Computed values

A (100)-oriented surface of Ge1 O4 Sn1 in Cmmm, #65 (t<sub>film</sub> = 6.5 Å) was studied in PBE, where its calculated minimum direct energy gap equals 1.125 eV. A (010)-oriented surface of Ge2 N2 O1 in Cmc2<sub>1</sub>, #36 (t<sub>film</sub> = 5.8 Å) was studied in HSE06, where its calculated minimum direct energy gap equals 2.757 eV. Within HSE06@PBE, a (11-20)-oriented surface of Cd3 Se2 Te1 in P3m1, #156 (t<sub>film</sub> = 4.5 Å) is found to have a calculated minimum direct energy gap of 2.608 eV. Within HSE06, CuPt-type InAlP<sub>2</sub> is found to have a calculated minimum direct energy gap of 2.279 eV. Experiment gives Al0.5In0.5P (alloy, F-43m) a smallest direct gap of 2.61 eV (film, 6e+17 carriers per cm³, p-type cladding layer in laser structure, photoreflectance). I1 Lu1 P1 Tl1 in R3m, #160 was studied in HSE06@PBE, where its calculated minimum direct energy gap equals 3.112 eV. A (110)-oriented surface of fluorite cadmium(II) fluoride (t<sub>film</sub> = 21.0 Å) was studied in PBE0@PBE, where its calculated minimum direct energy gap equals 5.989 eV. In experiments on bulk CdF2 (Fm-3m), the smallest direct gap is 8.7 eV. zinc-blende tin monocarbide was studied in HSE06+D3(BJ), where its calculated minimum direct energy gap equals 1.682 eV. Within r²SCAN, a (110)-oriented surface of Lu1 Na1 S1 Se1 in I4<sub>1</sub>md, #109 (t<sub>film</sub> = 11.9 Å) is found to have a calculated minimum direct energy gap of 2.525 eV. The (010) surface of KLiAu2S2 in Amm2 (8.8 Å film) was studied in HSE06@PBE (remark: doubtful: the cells may differ in a second way, such as a distortion that only some of them made, so their differences needn't come from the stated change), where its calculated minimum direct energy gap equals 2.857 eV. Within HSE06@PBE, a (11-20)-oriented surface of Si5 Sn1 in P3m1, #156 (6.0 Å thick hydrogen-passivated film) is found to have a calculated minimum direct energy gap of 2.105 eV. Within PBEsol, Al1 As1 Ga2 P2 in Cm, #8 is found to have a calculated minimum direct energy gap of 1.570 eV. antifluorite disodium telluride was studied in LDA, where its calculated minimum direct energy gap equals 1.838 eV.